Computed values

Li2HgSnSeTe3 (space group Cm) (+2.4% uniaxial strain along [010], other dimensions held) was studied in HSE06, where its calculated smallest direct gap equals 1.132 eV, its energy relative to the unstrained cell equals 3.164 meV/atom and its uniaxial stress, positive in tension equals 1.337 GPa.

Within evGW@r2SCAN, Ca6Se3O2 (space group C2/m) (-0.5% biaxial strain in the (001) plane) is found to have a calculated smallest direct gap of 2.009 eV.

Within MVS, tetragonal CuGa₃As₂Te₂ (space group P4̄m2) is found to have a calculated smallest direct gap of 1.224 eV.

orthorhombic In₄AlPAs₄ (space group Imm2) (+2% uniaxial strain along [100]) was studied in HSE06, where its calculated smallest direct gap equals 0.867 eV, its energy relative to the unstrained cell equals 2.907 meV/atom and its uniaxial stress, positive in tension equals 1.733 GPa.

Within DD-RSH-CAM, rhombohedral BiGaF₆ (space group R3̄) is found to have a calculated smallest direct gap of 9.436 eV.

Within HSE06, tetragonal Mg₂Zn₃Te₅ (space group I4̄m2) is found to have a calculated smallest direct gap of 2.474 eV.

trigonal MgBe₇S₅Se₃ (space group P3m1) was studied in GAM, where its calculated smallest direct gap equals 3.752 eV.

Sn2SeS3 (space group R-3m) was studied in DD-r2SCANH, where its calculated smallest direct gap equals 1.872 eV.

Within LDA, orthorhombic MgCd₂S₂Se (space group Imm2) (at 3 GPa) is found to have a calculated smallest direct gap of 1.462 eV.

rhombohedral Cs₂MgC₂O₆ (space group R3̄m) was studied in revM11, where its calculated smallest direct gap equals 9.317 eV.

Within PBEsol, orthorhombic SbTaO₄ (space group Cmc2₁) is found to have a calculated smallest direct gap of 2.946 eV. In the lab, SbTaO4 (Pna21) shows a band gap of 3.7 eV (powder, diffuse reflectance).

Within HSE06, trigonal MoSiGe (space group P3₂12) (at 6 GPa) is found to have a calculated smallest direct gap of 1.002 eV.

monoclinic Ca₂LaBiO₆ (space group C2/m) was studied in MGGAC, where its calculated smallest direct gap equals 2.766 eV.

monoclinic YAgS₂ (space group C2) (on the lattice of ScAgS2) was studied in PBE0, where its calculated smallest direct gap equals 3.184 eV.

Within PBEsol0, rhombohedral Pb₂Sn₂SeTe₃ (space group R3m) (+1% biaxial strain in the (0001) plane) (remark: doubtful: the cells may differ in a second way, such as a distortion that only some of them made, so their differences needn't come from the stated change) is found to have a calculated smallest direct gap of 0.944 eV.

Within HSE12, trigonal Ti₃Sn₂S₅Se₅ (space group P3m1) (at 2 GPa) (remark: doubtful) is found to have a calculated smallest direct gap of 0.651 eV.

monoclinic Sr₂AgAuO₄ (space group C2/m) (+0.5% biaxial strain in the (100) plane) was studied in HSE06, where its calculated smallest direct gap equals 1.931 eV, its energy relative to the unstrained cell equals 0.332 meV/atom and its mean in-plane stress, positive in tension equals 0.696 GPa.

tetragonal CuGa₂AsS₂ (space group I4̄m2) was studied in HISS, where its calculated smallest direct gap equals 1.704 eV and its hole mass (harmonic mean over directions) equals 0.335 m_e.

Within DD-RSH-CAM, trigonal InAl₃P₃As (space group P3m1) is found to have a calculated smallest direct gap of 2.439 eV.

Within N12-SX, trigonal Mg₂ZnO₃ (space group P3m1) (at 6 GPa) is found to have a calculated smallest direct gap of 4.026 eV.

Within HSE06, cubic InN is found to have a calculated smallest direct gap of 0.540 eV. Measurements on it find a band gap of 0.61 eV (zincblende, direct).

rhombohedral Mg₂SSe (space group R3̄m) was studied in LDA, where its calculated smallest direct gap equals 2.624 eV.

Within evGW0@r2SCAN, tetragonal MgSe (space group P4₂/mnm) is found to have a calculated smallest direct gap of 4.506 eV. Measurements on MgSe (zincblende, F-43m) find a band gap of 4.0 eV.

Within DD-r2SCANH, trigonal CsYHgBr₆ (space group P312) (at 1 GPa) is found to have a calculated smallest direct gap of 4.523 eV.

orthorhombic Zn₃S₂Se (space group Pmn2₁) was studied in B1WC, where its calculated smallest direct gap equals 2.560 eV.

orthorhombic Ga₃Al₂AsSb₄ (space group Imm2) was studied in r2SCAN+D4, where its calculated smallest direct gap equals 0.651 eV.

cubic Sc₃AlN₄ (space group Pm3̄m) (+3% biaxial strain in the (001) plane) was studied in HSE06, where its calculated smallest direct gap equals 1.415 eV, its energy relative to the unstrained cell equals 24.51 meV/atom and its mean in-plane stress, positive in tension equals 11.55 GPa.

Within HSE06, rhombohedral Cd₃Be₂S₄Te (space group R3m) is found to have a calculated smallest direct gap of 1.909 eV and a hole mass (harmonic mean over directions) of 0.393 m_e.

KLaIn2Br6 (space group R3) (on the lattice of KYIn2Br6) was studied in HISS+SOC, where its calculated smallest direct gap equals 4.266 eV.

Within HSE06, rhombohedral MgCd₆Se₆Te (space group R3m) is found to have a calculated smallest direct gap of 1.427 eV.

Within HSE06, rhombohedral Cd₄SnTe₅ (space group R3m) is found to have a calculated smallest direct gap of 1.516 eV.

Within HSE06, PbZn3Se3Te (space group R3m) is found to have a calculated smallest direct gap of 1.158 eV and a hole mass (harmonic mean over directions) of 0.323 m_e.